Ga5AlN6 (space group Cm), +1.6% biaxial strain in the (001) plane / GFN1-xTB (tight binding) / V/N 13 Å³/atom
monoclinic Al5CuPt2 (space group Pm), under biaxial strain of -1.5% in the (010) plane / DFT (r2SCAN) / density of electronic states g(E) within roughly 0.2 eV on either side of the Fermi level 0.270 states/eV per atom / E(ε) − E(0) 1.233 meV atom⁻¹ / direction-averaged in-plane stress σip (positive for tension) -1.334 GPa
tetragonal AgInTe2 (space group P-42_1m), under biaxial strain of +3% in the (100) plane / DFT (r2SCAN) / V/N 30 Å³/atom [experiment: unstrained AgInTe2 (I-42d): volume 33.02 Å³/atom (diffraction)]
trigonal AlScYN3 (space group P3m1), under biaxial strain of -0.8% in the (10-10) plane / DFT (PBEsol) / lattice constant c 7.639 angstrom / volumetric mass density 5.049 g/cm³ / mean nearest-neighbor separation 2.193 angstrom / shortest bond length from Al to its first coordination sphere 2.122 angstrom / first-shell Al bond distance (max.) 2.180 angstrom / out-of-plane strain normal to (10-10) 0.564 %
bcc vanadium metal / DFT (PBE) / calculated bandgap 0.0 eV [experiment: band gap 0 eV (a metal, no gap)]
hexagonal Co3Ge2 (space group P-6m2), uniaxial strain ∥ [0001]: -1.5% / DFT (PBEsol) / density of electronic states g(E) within roughly 0.2 eV on either side of the Fermi level 0.908 states/eV per atom / spin polarization ratio near the Fermi energy -28.51 % / maximum site-projected spin moment 0.811 μB / E(ε) − E(0) 3.045 meV atom⁻¹ / tension-positive uniaxial stress -5.263 GPa
Al6PAs5 (space group P3m1) / DFT (PBEsol) / direction-averaged hole mass mh (harmonic mean) 0.256 mₑ
Cr3WMo2N6 (space group Cm), -3% uniaxial strain along [010], other dimensions held / DFT (PBEsol) / calculated bandgap 0.0 eV
cubic lanthanum hexaboride (space group Pm-3m), under biaxial strain of +3% in the (001) plane / DFT (PBEsol) / volumetric mass density 4.539 g/cm³ / mean nearest-neighbor separation 1.886 angstrom / shortest bond length from B to its first coordination sphere 1.648 angstrom / first-shell B bond distance (max.) 1.802 angstrom / out-of-plane strain normal to (001) -0.312 % [experiment: unstrained LaB6 (Pm-3m): density 4.76 g/cm³]
rhombohedral GaHgTe2 (space group R-3m) / DFT (PBEsol) / volumetric mass density 8.489 g/cm³ / mean nearest-neighbor separation 2.911 angstrom / unit cell dimension a 4.133 angstrom / avg. NN distance at the Hg site (6 neighbors) 3.039 angstrom [experiment: GaHgTe2 (tetragonal): density 7.31 g/cm³ (X-ray density)]
hexagonal Ga2La (space group P6/mmm), under biaxial strain of +1.5% in the (0001) plane / PET-OMat-S (machine-learned potential) / min. optical phonon freq. at Γ (imag. as negative) 41.18 1/cm
orthorhombic Mn2SbBi (space group Amm2) / DFT (PBE) / net spin moment 0.0 μB per atom
λ-lanthanum orthoborate, pressurized to 3 GPa / DFT (PBEsol) / V/N 12 Å³/atom [experiment: LaBO3 (Pnma) at ambient pressure: volume 12.52 Å³/atom (diffraction)]
hexagonal zinc telluride (space group P6_3mc) / r²SCAN+D3(BJ) / calculated bandgap 2.0 eV [experiment: ZnTe (F-43m): band gap 2.2 eV (approximate)]
HgZnTe2 (space group R3m) / DFT (LDA) / V/N 30 Å³/atom
orthorhombic FePt3 (space group Cmmm), under biaxial strain of +3% in the (001) plane / MEAM (force field) / V/N 15 Å³/atom [experiment: unstrained FePt3 (Pm-3m): volume 14.42 Å³/atom (diffraction)]
monoclinic ordered Sn0.5Ge0.5Sb2Se4 (space group Cm), under biaxial strain of -1.5% in the (010) plane / PET-OMat-S (machine-learned potential) / V/N 29 Å³/atom
orthorhombic PHF2 (space group P2_12_12_1) / PET-OMat-S+D3(BJ) (machine-learned potential) / V/N 13 Å³/atom
trigonal PbSi2C3 (space group P3m1) / PET-OMat-S (machine-learned potential) / min. optical phonon freq. at Γ (imag. as negative) 102.6 1/cm
2H-CuAlO2 (space group P63/mmc), -4.5% uniaxial strain along [0001] / CHGNet 0.3.0 (machine-learned potential) / min. optical phonon freq. at Γ (imag. as negative) -36.51 1/cm
orthorhombic TaNF (space group Cmmm) / hybrid DFT (HSE06) / calculated bandgap 0.0 eV
Pb2SeTe (space group Pmn21) / r²SCAN+rVV10 / V/N 32 Å³/atom
monoclinic Sc2GeSiO7 (space group Cm) / DFT (r2SCAN) / conduction-band effective mass 2.16 mₑ
thiospinel nickel cobalt sulphide, uniaxial strain ∥ [110]: +1.6% / DFT (PBE) / calculated bandgap 0.0 eV [experiment: unstrained NiCo2S4 (spinel, Fd-3m): band gap 0 eV (metallic, no gap)]
monoclinic PbSnCs2Cl3Br3 (space group Pm), pressurized to 4.5 GPa / PBE+D3(BJ) / V/N 30 Å³/atom
rhombohedral ordered Na0.5Li0.5NbO3 (space group R3), (11-20)-plane biaxial strain: +1.5%, cell clamped out of plane / HSE06@PBE / calculated smallest valence-to-conduction band gap at the same k-point 5.017 eV
orthorhombic Si3Ge2C3 (space group Cmm2), under biaxial strain of +0.75% in the (001) plane / DFT (PBE) / first-shell C bond distance (max.) 2.086 angstrom / out-of-plane strain normal to (001) -0.556 %
trigonal ordered Sn0.25Ge0.75 (space group P3m1) / PET-MAD-S 1.6 (machine-learned potential) / V/N 26 Å³/atom
monoclinic Zn2MgO3 (space group C2/m), C2/m ordering, 44% unlike pairs / DFT (PBEsol) / E − E(C2/m order, 50% unlike pairs) 1.971 meV atom⁻¹
cubic tungsten(IV) oxide (space group Fm-3m), pressurized to 6 GPa / DFT (PBEsol) / V/N 10 Å³/atom [experiment: WO2 (P21/c) at ambient pressure: volume 11.09 Å³/atom (diffraction)]
tetragonal MnMg3Te4 (space group P-4m2) / DFT (LDA) / unit cell dimension a 4.451 angstrom / lattice constant c 12.59 angstrom / volumetric mass density 4.248 g/cm³ / mean nearest-neighbor separation 2.709 angstrom
α-divanadium pentoxide (space group Pmmn) / BLYP (remark: doubtful: it relaxed to a cell whose proportions differ from the given one's by over 8%) / calculated smallest valence-to-conduction band gap at the same k-point 2.248 eV [experiment: smallest direct gap 2.3 eV (powder, diffuse reflectance)]